Computed values

| compound | space group | system | method | remark | result | experimental value |
|---|---|---|---|---|---|---|
| Ga5AlN6 | R3, no. 146 | - | r2SCAN+rVV10 | - | reciprocal of the direction-averaged inverse hole effective mass 0.497 m₀ | - |
| PtIrSi2 | Pm, no. 6 | - | r2SCAN | - | ρ 12.55 g/cc; average nearest-neighbor distance ⟨dNN⟩ 2.405 Å; cell parameter a 8.132 Å; unit cell dimension b 3.552 Å; length of lattice vector c 8.171 Å; interaxial angle β in the conventional cell 96.00 ° | - |
| SnGe | P63mc, no. 186 | -1.6% uniaxial strain along [11-20] | PBE | without LO-TO splitting | highest optical phonon frequency at Γ 225 1/cm | - |
| Sc2CaSnO6 | R3, no. 146 | - | MACE-MPA-0 (machine-learned potential) | - | volume per atom 12.9 Å^3/atom | - |
| SiO2 | C2, no. 5 | - | PBEsol | - | volume per atom 17.4 Å^3/atom | SiO2 (P3221): volume 12.56 Å³/atom (diffraction) |
| Ga2SeS | - | sheet | MACE-MPA-0 (machine-learned potential) | - | average two-dimensional elastic modulus E2D 66.86 N/m | - |
| Na2Mn2AsSb | P4mm, no. 99 | -2.4% uniaxial strain along [110] | PBEsol | - | magnetization M 0.00 μB/atom | - |
| KGeAsCl2 | P-6m2, no. 187 | at 4.5 GPa | LDA | - | near-Fermi-level density of states (DOS, window half-width ≈ 0.2 eV) 0.962 states/eV per atom | - |
| Ga2NBr | P-6m2, no. 187 | - | LDA | - | formation energy -0.38 eV per atom | - |
| Co2ZnSn | P4/mmm, no. 123 | spins ferromagnetic | PBEsol | - | near-Fermi-level density of states (DOS, window half-width ≈ 0.4 eV) 0.695 states/eV per atom; spin polarisation in the vicinity of the Fermi level 0.63 %; maximum atom-resolved spin moment 0.204 Bohr magnetons | - |
| alpha-PbF2 | Pnma | +1% biaxial strain in the (010) plane | PBEsol | - | elastic strain energy 0.736 meV atom⁻¹; average in-plane normal stress (+ tensile, − compressive) 0.726 GPa | - |
| HfN | P63mc, no. 186 | - | PET-OMAD-S (machine-learned potential) | - | Voigt–Reuss–Hill shear modulus 71.06 GPa; aggregate Young's modulus Y (VRH) 190.1 GPa; relative energy E_rel (reference: P63/mmc structure) 377.9 meV atom⁻¹; Poisson's ratio (Hill) 0.338; polycrystalline P-wave velocity 5.105 km s⁻¹; shear sound speed (polycrystalline) 2.526 km s⁻¹ | HfN (cubic, Fm-3m): shear modulus 202 GPa, Poisson's ratio 0.25; HfN (rock salt, Fm-3m): Young's modulus 498 GPa (orientation average from single-crystal elastic constants) |